DFT results

WC gives 1T-TiSSe a mean density of states in a window of roughly ±0.2 eV centred on E_F of 0.236 states/eV per atom and a Fermi velocity averaged over the Fermi surface of 3.550 10⁵ m/s.
DFT (PBE) gives Cu2La in P6/mmm (at 1 GPa) a mean density of states in a window of roughly ±0.2 eV centred on E_F of 0.646 states/eV per atom and a Fermi velocity averaged over the Fermi surface of 5.195 10⁵ m/s.
r2SCAN+rVV10 gives TaTi4C5 in R-3m a mean density of states in a window of roughly ±0.2 eV centred on E_F of 0.203 states/eV per atom.
DFT (PBE) predicts that Sn2Cd2Se3Te in Pmmm (on the lattice of Sn2Ge2Se3Te) has a mean density of states in a window of roughly ±0.2 eV centred on E_F of 0.188 states/eV per atom.
DFT (r2SCAN) gives AlSb (aluminum antimonide) in Pm-3m a mean density of states in a window of roughly ±0.2 eV centred on E_F of 0.493 states/eV per atom.
DFT (PBE) predicts that Pb2In3Ag3 in Pmm2 (at 4 GPa) has a mean density of states in a window of roughly ±0.2 eV centred on E_F of 0.363 states/eV per atom.
DFT (PBE) predicts that ε-tantalum nitride in P-62m (+0.8% uniaxial strain along [0001]) has a mean density of states in a window of roughly ±0.2 eV centred on E_F of 0.095 states/eV per atom.
DFT (PBEsol) predicts that Au3Y in Pm-3m has a mean density of states in a window of roughly ±0.2 eV centred on E_F of 0.530 states/eV per atom and a Fermi velocity averaged over the Fermi surface of 6.977 10⁵ m/s.
DFT (PBE) predicts that Ti2GeSi in P4/mmm (at 8 GPa) has a mean density of states in a window of roughly ±0.2 eV centred on E_F of 0.581 states/eV per atom.
DFT (PBEsol) gives simple cubic bismuth a mean density of states in a window of roughly ±0.2 eV centred on E_F of 0.561 states/eV per atom.
DFT (PBEsol) gives Fe3ReN in Pm-3m a mean density of states in a window of roughly ±0.2 eV centred on E_F of 1.430 states/eV per atom, a spin polarisation of the electronic states near the Fermi level of 47.78 % and a largest atomic spin magnetic moment of 1.363 μ_B.
DFT (r2SCAN) predicts that CdZr2 in I4/mmm has a mean density of states in a window of roughly ±0.2 eV centred on E_F of 0.850 states/eV per atom.
DFT (PBE) predicts that CuLiSb in P63mc has a mean density of states in a window of roughly ±0.2 eV centred on E_F of 0.451 states/eV per atom.
DFT (PBEsol) predicts that an ultrathin sheet of SnSeTe has a mean density of states in a window of roughly ±0.2 eV centred on E_F of 0.392 states/eV per atom.
r2SCAN+D4 gives CuAl in P-1 (-2% uniaxial strain along [001]) a mean density of states in a window of roughly ±0.2 eV centred on E_F of 0.198 states/eV per atom.
DFT (r2SCAN) gives Ti3HfC2N2 in Pmm2 (+1.5% uniaxial strain along [010]) a mean density of states in a window of roughly ±0.2 eV centred on E_F of 0.269 states/eV per atom.
DFT-LDA predicts that GeSi5C2 in R3m has a mean density of states in a window of roughly ±0.2 eV centred on E_F of 0.246 states/eV per atom.
DFT (PBEsol) predicts that TiTaAl4 in Amm2 has a mean density of states in a window of roughly ±0.2 eV centred on E_F of 0.421 states/eV per atom.
WC gives Pt6GeSi2 in P31m (+2.25% biaxial strain in the (0001) plane, other dimensions held) a mean density of states in a window of roughly ±0.2 eV centred on E_F of 0.179 states/eV per atom.
WC predicts that La2FeAlO6 in P4/mmm has a mean density of states in a window of roughly ±0.2 eV centred on E_F of 0.334 states/eV per atom, a spin polarisation of the electronic states near the Fermi level of -38.49 % and a largest atomic spin magnetic moment of 3.299 μ_B.
DFT (r2SCAN) gives HgLiB2C2 in P-3m1 a mean density of states in a window of roughly ±0.2 eV centred on E_F of 0.224 states/eV per atom.
PW91 predicts that L21 InMnNi2 (-2.4% biaxial strain in the (001) plane, other dimensions held) has a mean density of states in a window of roughly ±0.2 eV centred on E_F of 0.657 states/eV per atom, a Fermi velocity averaged over the Fermi surface of 4.703 10⁵ m/s, a spin polarisation of the electronic states near the Fermi level of -34.65 % and a largest atomic spin magnetic moment of 3.482 μ_B. In experiments on unstrained InMnNi2 (Fm-3m), the ordered moment is 3.7 μB (for Mn, 15 K, XMCD).
WC gives CsCl-type NiAl (+4.5% biaxial strain in the (111) plane) a mean density of states in a window of roughly ±0.2 eV centred on E_F of 0.449 states/eV per atom and a Fermi velocity averaged over the Fermi surface of 6.954 10⁵ m/s.
WC gives NiCo2Ir in P4/mmm a mean density of states in a window of roughly ±0.2 eV centred on E_F of 1.533 states/eV per atom, a Fermi velocity averaged over the Fermi surface of 2.577 10⁵ m/s, a spin polarisation of the electronic states near the Fermi level of -33.68 % and a largest atomic spin magnetic moment of 1.538 μ_B.